First-principles data

Compound; Symmetry; experiment; Functional; Remark; Result
NaPuVCl6; P-31c, trigonal; -; HSE; -; "maximum absolute local magnetic moment on Pu (atomic-sphere integration) 4.72 μ_B; maximum absolute local magnetic moment on V (atomic-sphere integration) 2.49 μ_B"
KMnPO4·H2O; Pmn21; -; HSE; -; maximum absolute local magnetic moment on Mn (atomic-sphere integration) 4.22 μ_B
MnInWO6; P42nm, tetragonal; -; HSE; -; maximum absolute local magnetic moment on Mn (atomic-sphere integration) 3.39 μ_B
HgFeO3; P21/m; -; HSE; -; "maximum absolute local magnetic moment on Fe (atomic-sphere integration) 3.51 μ_B; maximum absolute local magnetic moment on O (atomic-sphere integration) 0.13 μ_B"
Rb6TiF12; R-3, rhombohedral; -; HSE; -; maximum absolute local magnetic moment on F (atomic-sphere integration) 0.34 μ_B
BaSr3Mo4O12; P4/nmm; -; HSE; -; maximum absolute local magnetic moment on Mo (atomic-sphere integration) 1.36 μ_B
scheelite-type terbium chromate(V); -; ordered moment = 1.089 μB (for Cr, 2 K, neutron powder diffraction); HSE; 4f moments left out; maximum absolute local magnetic moment on Cr (atomic-sphere integration) 0.80 μ_B
RaCeMn2O5; P4/mmm, tetragonal; -; HSE; -; "maximum absolute local magnetic moment on Mn (atomic-sphere integration) 3.82 μ_B; maximum absolute local magnetic moment on Ce (atomic-sphere integration) 0.81 μ_B"
CoSbSe; P2/m, monoclinic; -; HSE; -; maximum absolute local magnetic moment on Co (atomic-sphere integration) 0.46 μ_B
Ni15O16; R-3m, rhombohedral; -; HSE; -; maximum absolute local magnetic moment on Ni (atomic-sphere integration) 1.69 μ_B
Na2FeOsO6; C2/m, monoclinic; -; HSE; -; "maximum absolute local magnetic moment on Fe (atomic-sphere integration) 3.98 μ_B; maximum absolute local magnetic moment on Os (atomic-sphere integration) 0.41 μ_B"
Ba2NiSb2; Ibam, orthorhombic; -; HSE; -; maximum absolute local magnetic moment on Ni (atomic-sphere integration) 0.96 μ_B
Pt2NiGe; I4/mcm; -; HSE; -; maximum absolute local magnetic moment on Ni (atomic-sphere integration) 0.90 μ_B
RbPbTiCl6; P1, triclinic; -; HSE; -; maximum absolute local magnetic moment on Ti (atomic-sphere integration) 0.81 μ_B
CrF4 (chromium tetrafluoride); I41md, tetragonal; -; HSE; -; maximum absolute local magnetic moment on Cr (atomic-sphere integration) 1.57 μ_B
LaPdF6; Fm-3m, cubic; -; HSE; -; maximum absolute local magnetic moment on Pd (atomic-sphere integration) 0.63 μ_B